crystal; symmetry; functional; remark; bulk modulus [GPa]; experiment
MoWSi4; Cmmm; DFT (PBEsol); -; 226; -
intermetallic Ti2MoAl; P42/mmc, tetragonal; DFT (PBEsol); -; 154; -
CuNiSb (copper nickel antimonide); F-43m, cubic; DFT (PBEsol); -; 130; -
Zn3InGaS6 (zinc indium gallium sulfide); R3m, rhombohedral; MACE-MPA-0 (machine-learned potential); -; 60; -
ZrVNiSi3 (zirconium vanadium nickel silicide); Amm2, orthorhombic; DFT (PBEsol); -; 152; -
intermetallic NbPt4; I4/m, tetragonal; DFT (PBEsol); -; 280; -
In2Ga2AsSb3; R3m, rhombohedral; MACE-MPA-0 (machine-learned potential); -; 45; -
SnMgLi2Se3S; P1, triclinic; DFT (PBEsol); -; 33; -
CdLiSeI; R3m, rhombohedral; DFT (PBEsol); -; 30; -
Ta5MoN6; P-6; DFT (PBEsol); -; 325; -
intermetallic ScZr4Al; Cmmm, orthorhombic; PET-MAD-S 1.6 (machine-learned potential); -; 74; -
GaSbO4 (gallium antimonate); C2/m, monoclinic; DFT (PBEsol); -; 160; -
IrIn2; Fm-3m; DFT (PBEsol); -; 122; -
HfSnGe2O8; Pmmm; PET-MAD-S 1.6 (machine-learned potential); -; 228; -
Ba3CaS4 (barium calcium sulfide); Cmmm, orthorhombic; DFT (PBEsol); -; 49; -
La3ZnCd; Cmcm; DFT (PBEsol); -; 35; -
intermetallic Co2PtNi; I4/mmm, tetragonal; EAM (force field); -; 196; -
MoNa2O2Se2; C2/c, monoclinic; HSE06 hybrid DFT; doubtful: it relaxed to a cell whose proportions differ from the given one's by over 8%; 17; -
ZnAgNO4; I-4, tetragonal; MACE-MPA-0 (machine-learned potential); doubtful: the cell is unstable against strain in DFT; 80; -
NaCl-type barium monoselenide; -; PET-OMAD-S (machine-learned potential); -; 39; bulk modulus 36 GPa (NaCl type, mean cation polyhedral modulus, equals crystal's by symmetry)
MgZn4O5 (magnesium zinc oxide); I-4, tetragonal; DFT-LDA; -; 159; -
CaTiF6 (calcium fluorotitanate); Fm-3m, cubic; DFT (PBEsol); -; 63; bulk modulus 29 GPa (powder, 295 K, high-pressure X-ray diffraction)
SnCdCu2Se3Te; Cm, monoclinic; DFT-LDA; -; 63; -
YLaRbKS4; P2/m, monoclinic; HISS; -; 44; -
intermetallic MnCoPtAl; F-43m, cubic; DFT (PBEsol); -; 204; -
RbK2P (rubidium potassium phosphide); Fm-3m, cubic; DFT-LDA; -; 20; -
intermetallic Mo2IrNi; Pmmm, orthorhombic; MACE-MPA-0 (machine-learned potential); -; 270; -
intermetallic Mg6Pd2Cu; P-3m1, trigonal; DFT (PBEsol); -; 67; -
Sr3Sc4O9 (strontium scandium oxide); R3, rhombohedral; rigid-ion Morse (force field); doubtful; 132; -
intermetallic TiTaWMo; Cmm2, orthorhombic; DFT (PBEsol); -; 223; -
CaCdCu4O6; Pmm2; HSE06 hybrid DFT; -; 81; -
YTaN2 (yttrium tantalum nitride); R-3m, rhombohedral; DFT (PBEsol); -; 257; -